1. MgHfNbC (No. 10): r²SCAN DOS within ~0.2 eV of EF 0.605 states/eV per atom, Hill-averaged shear modulus GH 64.54 GPa, VRH Young's modulus 162.0 GPa, Poisson's ratio from the Hill-averaged bulk and shear moduli 0.255, longitudinal wave velocity of the polycrystalline aggregate 5.104 km s⁻¹, transverse elastic wave velocity in the polycrystal 2.928 km s⁻¹
2. NbTa₂Fe₃ (No. 123): mBEEF DOS within ~0.2 eV of EF 0.689 states/eV per atom, electron spin polarization in an energy window around EF 55.42 %, highest spin moment of any atom 1.599 μ_B
3. L12 Fe₃Ge, +2% equibiaxial strain in (001): PBEsol DOS within ~0.2 eV of EF 0.787 states/eV per atom, average Fermi velocity 2.352 10⁵ m/s, electron spin polarization in an energy window around EF -64.91 %, highest spin moment of any atom 2.240 μ_B, energy difference ΔE with respect to the unstrained lattice 3.579 meV per atom, mean in-plane normal stress in the tension-positive convention 2.269 GPa; vs experiment: unstrained Fe3Ge (Pm-3m): ordered moment = 2.2 μB (for Fe, magnetization and Mossbauer spectroscopy)
4. Co₂WGe₃ (No. 115), using the Co₂WSi₃ cell parameters: AM05 DOS within ~0.2 eV of EF 0.126 states/eV per atom
5. SeTe (No. 12): r²SCAN+D3(BJ) DOS within ~0.2 eV of EF 0.307 states/eV per atom
6. YGaSnSi (No. 123), +2% equibiaxial strain in (110): SG4 DOS within ~0.2 eV of EF 0.412 states/eV per atom, energy difference ΔE with respect to the unstrained lattice 6.840 meV per atom, mean in-plane normal stress in the tension-positive convention 2.834 GPa
7. CdSnS (No. 156): LAK DOS within ~0.2 eV of EF 0.314 states/eV per atom, average Fermi velocity 7.156 10⁵ m/s
8. Rh₈Cu (No. 139), using the Co₈Cu cell parameters: HSE06 (remark: doubtful: it relaxed to a cell whose proportions differ from the given one's by over 8%) DOS within ~0.2 eV of EF 1.023 states/eV per atom
9. VZnGa (P63/mmc), at 3 GPa: r²SCAN DOS within ~0.2 eV of EF 0.561 states/eV per atom, electron spin polarization in an energy window around EF 11.51 %, highest spin moment of any atom 1.525 μ_B
10. LuNi₃Si₂ (No. 191): vdW-DF-C09 DOS within ~0.2 eV of EF 0.673 states/eV per atom
11. V₂NbCo₃ (No. 123): r²SCAN+SOC DOS within ~0.2 eV of EF 0.880 states/eV per atom, highest spin moment of any atom 1.420 μ_B, maximum absolute local orbital moment 0.035 μ_B
12. Sr₂Cu₃O₅ (No. 65), -1.6% uniaxial strain parallel to [100]: PBEsol DOS within ~0.2 eV of EF 0.309 states/eV per atom, energy difference ΔE with respect to the unstrained lattice 2.099 meV per atom, σ_uniaxial (tensile > 0) -3.182 GPa